First-principles data

BiNa2Cs in Fm-3m, No. 225 (same cell size and shape as CsNa2Sb) was studied in HSEsol, where its calculated band gap equals 0.79 eV.
PbO2 in I41/amd, No. 141 (+1% equibiaxial strain in (100)) was studied in HSE, where its calculated band gap equals 0.63 eV. Experiment gives unstrained PbO2 (β, P42/mnm) an optical gap of 1.7 eV.
AlNaS2 in P-3m1, No. 164 was studied in r²SCAN, where its calculated band gap equals 3.23 eV.
HgAu2GeS4 in I-42m, No. 121 (same cell size and shape as Ag2HgGeS4) was studied in HSE, where its calculated band gap equals 0.27 eV.
Within vdW-DF3-opt1, Al5PdY in P4/mmm, No. 123 is found to have a calculated band gap of 0.00 eV.
PbGeSeO6 in P312 (on the lattice of PbGeTeO6) was studied in HSE, where its calculated band gap equals 2.80 eV.
TaGa2PO8 in Cmmm, No. 65 (pressurized to 6 GPa) was studied in HSE, where its calculated band gap equals 3.09 eV.
Hf2SSeTe2 in Pmm2, No. 25 was studied in HSE, where its calculated band gap equals 0.00 eV.
SbAs3Se6 in P21/m, No. 11 (under uniaxial strain of +0.8% in the [100] direction) was studied in MN15, where its calculated band gap equals 2.34 eV.
Cd2Mn2SSe3 in P1 (-1.2% uniaxial strain along [001]) was studied in GW (G0W0 from r²SCAN), where its calculated band gap equals 2.26 eV.
Within r²SCAN+D3(BJ), GaRb6BAs4 in C2, No. 5 is found to have a calculated band gap of 1.47 eV.
TlPbGeO3F in P-6m2 (at 5 GPa) was studied in r²SCAN, where its calculated band gap equals 2.23 eV.
RhTa in Pm-3m, No. 221 was studied in GGA-PBEsol, where its calculated band gap equals 0.00 eV. Measurements on RhTa (phase not stated) find a band gap of 0 eV (a metal, no gap).
LaPtBiO in P4/nmm was studied in HSE, where its calculated band gap equals 0.00 eV.
CuPd2Pt3 in P-3m1, No. 164 (pressurized to 3 GPa) was studied in PBEsol+DMFT, where its calculated band gap equals 0.00 eV.
Within HISS, AlCdPdHf in F-43m, No. 216 is found to have a calculated band gap of 0.00 eV.
Within r²SCAN+rVV10, Pb2SeTe in Pmn21, No. 31 is found to have a calculated band gap of 0.73 eV. Experiment gives PbSe0.5Te0.5 (alloy, Fm-3m) a band gap of 0.3 eV (300 K, optical gap).
Within PBE0, Pd2TeSeO6 in Cm, No. 8 (under uniaxial strain of -1% in the [010] direction) is found to have a calculated band gap of 3.33 eV.
Within DFT-LDA, VMo3S7Se in P3m1 (on the lattice of NbMo3S7Se) is found to have a calculated band gap of 0.00 eV.
Within HSE12+SOC, YMg in Pm-3m, No. 221 (same cell size and shape as MgLa) is found to have a calculated band gap of 0.00 eV.
Sn2Ti3Zr3Ge in P-62m, No. 189 was studied in HISS+SOC, where its calculated band gap equals 0.00 eV.
Si2CN4 in Aea2 (-4.5% biaxial strain in the (010) plane, other dimensions held) was studied in DD-r²SCANH, where its calculated band gap equals 7.15 eV.
V3HfO8 in C2/m, No. 12 was studied in r²SCAN, where its calculated band gap equals 0.00 eV.
Within GGA-PBEsol, NiCo3Pt in R3m, No. 160 (under uniaxial strain of -1.5% in the [010] direction) is found to have a calculated band gap of 0.00 eV.